According to rSCAN, TiO (P-62m) has a density of states within about 0.4 eV of the Fermi level of 0.199 states/eV per atom.

According to MN15, SrZnCdF6 (P312) has a theoretical smallest direct gap of 8.523 eV.

At the HSE level, SrSeO4 (I41/a) shows a theoretical band gap of 5.86 eV.

At the PET-OMat-S (machine-learned potential) level, Ag2Al7 (P-31m) shows a lowest optical phonon at the zone centre (negative if imaginary) of 65.08 cm⁻¹.

According to HSE, hcp Ni (P63/mmc) (remark: doubtful: the cell isn't fully relaxed) has a density of states within about 0.2 eV of the Fermi level of 0.394 states/eV per atom, a spin polarisation near the Fermi level of -42.87 % and a largest spin moment on one atom of 0.907 μB. When Ni (Fm-3m) is measured, the ordered moment is 0.6 μB (for Ni, reduced to saturation at 0 K).

According to HISS, SiO2 (C2) (-2.4% biaxial strain in (010), no Poisson relaxation) has a lowest optical phonon at the zone centre (negative if imaginary) of 37.12 cm⁻¹.

At the PET-MAD-S 1.6 (machine-learned potential) level, zinc-blende BP (F-43m) (under uniaxial strain of -2% in the [110] direction) shows a volume of 11.5 Å³/atom. In experiments on unstrained BP (F-43m), the volume is 11.77 Å³/atom (diffraction).

According to HSE, Ca8SnGeP2 (I4/mmm) has an energy of formation of -0.80 eV/atom.

According to M05, YCuTe2 (P2/m) has a theoretical band gap of 1.46 eV. Experimentally, YCuTe2 (low-temperature trigonal, P-3m1) has a band gap of 0.6 eV (ceramic).

According to PET-OMat-S (machine-learned potential), rock-salt GaN (Fm-3m) ((110) biaxial strain, ε = +4.5%) (remark: without LO-TO splitting) has a top optical phonon of 166 cm-1. Experimentally, unstrained GaN (F-43m) has a highest zone-centre phonon of 552 cm⁻¹.

According to GGA-PBEsol, In5NAs3Sb (R3m) (pressure: 1 GPa) has a theoretical band gap of 0.00 eV.

According to GGA-PBEsol, Zr5Ga (P4/mmm) has a lowest optical phonon at the zone centre (negative if imaginary) of 63.32 cm⁻¹.

At the GGA-PBEsol level, YNaOS (R-3m) shows a hole mass (harmonic mean over directions) of 2.573 m_e, a shear modulus (Hill average) of 36.58 GPa, a Young's modulus (Hill average) of 92.08 GPa, an elastic constant C11 of 119.1 GPa and an elastic constant C12 of 53.58 GPa.

According to r²SCAN, Si6CSn2Ge3 (C2) has a density of 4.260 g/cm³, a mean distance to the nearest neighbour of 2.227 Å, a lattice constant a of 12.14 Å, a lattice constant b of 5.497 Å, a lattice constant c of 7.793 Å and a β of the conventional cell of 107.7 °.

According to MS0, La2Ni3Ge (P-6m2) ((0001) biaxial strain, ε = -1%) has a volume of 19.4 Å³/atom.

According to r²SCAN, Sr2Mg2SiGe (P4mm) (under uniaxial strain of -2.25% in the [110] direction) has a mean transverse strain of 0.510 %.

According to GGA-PBEsol, ordered SrTe0.25Se0.75 (Pmmm) has a static permittivity of 12.1.

At the GGA-PBEsol level, CsSnFBr2 (P21/m) (at 6 GPa) shows a volume of 24.8 Å³/atom.

According to GAM, InAl4P4Sb (R3m) (under uniaxial strain of -1.5% in the [11-20] direction) has a theoretical smallest direct gap of 0.684 eV.

At the SCAN level, La3As2Sb (P-3m1) shows a volume of 31.3 Å³/atom.

According to vdW-DF-C09, rutile SnO2 (P42/mnm) has a theoretical smallest direct gap of 0.241 eV. In the lab, it shows a band gap of 3.5 eV (n-type electrode).

At the r²SCAN level, BaSc2AgZn (I4mm) shows a density of states within about 0.2 eV of the Fermi level of 1.107 states/eV per atom.

At the MACE-MPA-0 (machine-learned potential) level, Ba2CdCu (R3m) shows a bulk modulus of 10 GPa.

According to DFT-LDA, LaYCN2O2 (P3m1) (remark: without LO-TO splitting) has a top optical phonon of 2137 cm-1.